{"compound": "TiSi₃O₈", "space_group": "P2/m, #10", "system": "(001) in-plane biaxial strain of +1.5%", "method": "PBE0", "calculated band gap [eV]": 3.6}
{"compound": "CaGe₄O₉", "space_group": "C2, #5", "system": "(010) in-plane biaxial strain of -1%", "method": "r²SCAN", "calculated band gap [eV]": 4.0}
{"compound": "C₂H₄Sb₄", "space_group": "Cc, #9", "method": "GW (G0W0 from r2SCAN)", "calculated band gap [eV]": 1.8}
{"compound": "ZnAl₂SnN₄", "space_group": "Pm, #6", "system": "Pm configuration, 62% heteroatomic pairs", "method": "HSE", "calculated band gap [eV]": 1.6}
{"compound": "C₆HI₂N₃O₆", "space_group": "C2, #5", "method": "r2SCAN+D3(BJ)", "calculated band gap [eV]": 2.0}
{"compound": "AlGaO3", "space_group": "C2/c", "measured": "AlGaO3 (alloy, R-3c): band gap = 6.45 eV (film, XPS energy-loss onset)", "method": "LAK", "calculated band gap [eV]": 4.0}
{"compound": "PbZnSSe", "space_group": "R3m", "method": "rev-vdW-DF2", "calculated band gap [eV]": 0.3}
{"compound": "Sr2Au2InGa5", "space_group": "C2", "method": "HSE", "calculated band gap [eV]": 0.0}
{"compound": "Pt2Si3", "space_group": "P63/mmc", "system": "at 4 GPa", "method": "M06-SX", "calculated band gap [eV]": 0.0}
{"compound": "Ga₂Al₄As₃Sb₃", "space_group": "P3m1, #156", "method": "GW (G0W0 from HSE06)", "calculated band gap [eV]": 1.0}
{"compound": "HfZr2Ni4Ge4", "space_group": "Immm", "system": "+0.5% uniaxial strain along [100]", "method": "HSE", "calculated band gap [eV]": 0.0}
{"compound": "C₃F₆", "space_group": "P1̄, #2", "system": "under an applied pressure of 4 GPa", "method": "DFT-LDA", "calculated band gap [eV]": 4.7}